{"compound": "MgZnTe₂", "space_group": "Pm, #6", "method": "TPSSh", "calculated minimum direct band gap [eV]": 2.404}
{"compound": "SPF3", "space_group": "Pnma", "method": "GLLB-SC", "calculated minimum direct band gap [eV]": 4.962}
{"compound": "Mg₄SiGe₃P₂As₆", "space_group": "P1, #1", "system": "+0.75% strain applied along the [001] axis", "method": "HSE", "calculated minimum direct band gap [eV]": 1.883}
{"compound": "BaGe2As2", "space_group": "P42mc", "system": "+1.5% shear strain between [001] and [100]", "method": "HSE", "calculated minimum direct band gap [eV]": 0.964, "strain energy per atom [meV atom⁻¹]": 0.601, "σ_shear [GPa]": 0.483}
{"compound": "PbFCl-type CaFCl", "system": "under biaxial strain of -2.4% in the (001) plane", "method": "evGW@r2SCAN", "calculated minimum direct band gap [eV]": 10.14}
{"compound": "Ta4Os2NiPdSn4", "space_group": "I-4", "system": "+3% biaxial strain in the (001) plane, other dimensions held", "method": "HSE", "calculated minimum direct band gap [eV]": 1.294, "strain energy per atom [meV atom⁻¹]": 40.70, "average in-plane stress (tensile positive) [GPa]": 10.49}
{"compound": "PbMg₂SeTe₂", "space_group": "Cm, #8", "system": "at the lattice parameters of PbCd₂SeTe₂", "method": "r2SCANh", "calculated minimum direct band gap [eV]": 2.729}
{"compound": "MoO3-II", "space_group": "P21/m", "system": "-1.5% uniaxial strain along [100]", "method": "HSE", "calculated minimum direct band gap [eV]": 3.861, "measured": "MoO3 (orthorhombic alpha-MoO3, Pnma): smallest direct gap = 3.2 eV (nanostructure, diffuse reflectance spectroscopy)"}
{"compound": "C4H5NO4S", "space_group": "P-1", "system": "+4.5% biaxial strain in the (001) plane, other dimensions held", "method": "B3LYP", "calculated minimum direct band gap [eV]": 5.436}
{"compound": "elemental selenium", "space_group": "Cmcm, #63", "method": "rev-vdW-DF2", "calculated minimum direct band gap [eV]": 0.744, "measured": "Se (P3221): smallest direct gap = 1.95 eV (at an unstated temperature)"}
{"compound": "silver monofluoride", "system": "two-dimensional structure, in-plane εxx = εyy = +1%", "method": "HSE", "calculated minimum direct band gap [eV]": 3.291}
{"compound": "high-temperature hexagonal barium monoaluminate", "system": "under biaxial strain of +1.2% in the (0001) plane", "method": "PBE0", "calculated minimum direct band gap [eV]": 6.379, "measured": "unstrained BaAl2O4 (P63): band gap = 5.8 eV (approximate)"}
{"compound": "C5FeO5", "space_group": "C2/c", "method": "LDA", "calculated minimum direct band gap [eV]": 3.709}
{"compound": "LuAgMo₂O₈", "space_group": "P-3m1, #164", "system": "external pressure of 20 GPa", "method": "HSE", "calculated minimum direct band gap [eV]": 4.155, "harmonic average of the effective mass of holes over crystal directions [m0]": 2.961, "measured": "LuAgMo2O8 (scheelite-type, I41/a) at ambient pressure: band gap = 3.08 eV"}
{"compound": "xenon(II) fluoride", "space_group": "I4/mmm, #139", "method": "HSE06+D3", "calculated minimum direct band gap [eV]": 4.833}
{"compound": "scheelite-type yttrium vanadate", "system": "under biaxial strain of -2.4% in the (100) plane", "method": "HSE", "calculated minimum direct band gap [eV]": 4.394, "strain energy per atom [meV atom⁻¹]": 10.40, "average in-plane stress (tensile positive) [GPa]": -5.756, "measured": "unstrained YVO4 (I41/amd): band gap = 3.8 eV"}
{"compound": "NaCuBi₂O₂S₂", "space_group": "P-4m2, #115", "method": "HSE06+D3(BJ)", "calculated minimum direct band gap [eV]": 1.879, "harmonic average of the effective mass of holes over crystal directions [m0]": 0.758, "median energy of optical excitations [eV]": 5.730}
{"compound": "AuO₂F", "space_group": "C222₁, #20", "method": "HSEsol", "calculated minimum direct band gap [eV]": 2.160}
{"compound": "SiH₈", "space_group": "I-4m2, #119", "method": "DD-RSH-CAM", "calculated minimum direct band gap [eV]": 11.70}
{"compound": "stannite-type Cu₂HgSiTe₄", "system": "external pressure of 1 GPa", "method": "evGW@r2SCAN", "calculated minimum direct band gap [eV]": 0.625}
{"compound": "Ga₇AlTeSe₇", "space_group": "P3m1, #156", "method": "r²SCAN", "calculated minimum direct band gap [eV]": 1.089}
{"compound": "InSH", "space_group": "Pm, #6", "method": "TPSSh", "calculated minimum direct band gap [eV]": 2.497}
{"compound": "Pb₂Zn₄SSe₅", "space_group": "P3m1, #156", "method": "B3PW91", "calculated minimum direct band gap [eV]": 1.955}
{"compound": "Sc₂As₂Se₃Te₃", "space_group": "Pm, #6", "system": "external pressure of 4 GPa", "method": "GW (G0W0 from HSE06)", "calculated minimum direct band gap [eV]": 0.636}